First-principles data

1. ordered CaCuSb0.25As0.75 (space group I4mm, tetragonal): GGA-PBEsol formation energy per atom -0.7 eV per atom
2. C2SeSnZr4 (space group P-6m2, hexagonal): optB86b-vdW formation energy per atom -1.1 eV per atom
3. As2Sb2S3Se3 (space group R3m): TM (remark: doubtful: it includes the strain energy of another functional's geometry) formation energy per atom -0.2 eV per atom
4. AgGa4AlTe8 (space group P-42m): r²SCAN formation energy per atom -0.4 eV per atom
5. ordered BaTe0.5SeS0.5 (space group P1, triclinic): r²SCAN formation energy per atom -1.6 eV per atom
6. ordered MgMnSi0.25Ge0.75 (space group I4mm, tetragonal): r²SCAN formation energy per atom -0.3 eV per atom
7. HfInIrPd (space group F-43m, cubic): PET-OMAD-S (machine-learned potential) formation energy per atom -0.7 eV per atom
8. AsBa4I5 (space group C2/m, monoclinic): rev-vdW-DF2 formation energy per atom -1.9 eV per atom
9. ordered W0.5Mo0.5Ge0.5Si1.5 (space group Cm, monoclinic): GGA-PBEsol formation energy per atom -0.4 eV per atom
10. AuBa2Sr (space group P4/mmm, tetragonal): AM05 formation energy per atom -0.3 eV per atom
11. NbZn3Pt4 (space group I4/mmm): GGA-PBEsol formation energy per atom -0.4 eV per atom
12. BaSrCuAs2 (space group Cmc21): PBEsol+D3(BJ) (remark: doubtful: it includes the strain energy of another functional's geometry) formation energy per atom -0.8 eV per atom
13. Hf3TeSe5 (space group P31m): r²SCAN+D3(BJ) formation energy per atom -1.5 eV per atom
14. S5SeZr3 (space group R3, rhombohedral): HSE06+D3(BJ) formation energy per atom -1.8 eV per atom
15. Sc3ZnO (space group Pm-3m): HSE formation energy per atom -1.4 eV per atom
16. Au3Se4V (space group P-43m, cubic): HSE formation energy per atom -0.3 eV per atom
17. C3HfTa2V (space group R3m, rhombohedral): HSE formation energy per atom -0.7 eV per atom
18. Br4CaCs2I2Mg (space group I4/mmm, tetragonal): SG4 (remark: doubtful: it includes the strain energy of another functional's geometry) formation energy per atom -1.7 eV per atom
19. beta-Li3N: GGA-PBEsol formation energy per atom -0.4 eV per atom [experimental value: Li3N (hexagonal, P6/mmm): formation enthalpy -164.8 kJ/mol (298 K)]
20. ZnZr3 (space group Pm-3m, cubic): HSE formation energy per atom -0.1 eV per atom
21. NTi2 (space group R-3m, rhombohedral): HSE formation energy per atom -1.3 eV per atom [experimental value: NTi2 (P42/mnm): formation enthalpy -397.4 kJ/mol (handbook value quoted as experimental)]
22. Sr2GaSi3 (space group Pmm2): r²SCAN+SOC formation energy per atom -0.5 eV per atom
23. ordered YOI0.75Br0.25 (space group Cm, monoclinic): SevenNet-0+D3(BJ) (machine-learned potential) formation energy per atom -3.0 eV per atom
24. Hf3PtS7Te (space group R3m, rhombohedral): GGA-PBEsol formation energy per atom -1.1 eV per atom
25. CoZn3Te4 (space group P-42m): HSE formation energy per atom -0.6 eV per atom
26. TaNb5As2P4 (space group P1): DFT-LDA (remark: doubtful: it includes the strain energy of another functional's geometry) formation energy per atom -1.0 eV per atom
27. ordered TaZrGe0.5Si0.5 (space group P4mm, tetragonal): RPA@r²SCAN formation energy per atom -0.3 eV per atom
28. CuGa3P2Te2 (space group P-4m2, tetragonal): MACE-MPA-0 (machine-learned potential) formation energy per atom -0.3 eV per atom
29. TaMoCo4 (space group F-43m): HSE (remark: doubtful: a missing or small moment may come from starting with too little spin, or none) formation energy per atom 0.5 eV per atom
30. W8NbMo (space group P-1): HSE formation energy per atom 0.0 eV per atom
31. Hg3MgSe7Zn3 (space group P1, triclinic): PET-OMat-S (machine-learned potential) formation energy per atom -0.6 eV per atom
32. Ag2Ga2Sr (space group I4/mmm, tetragonal): revTPSS formation energy per atom -0.3 eV per atom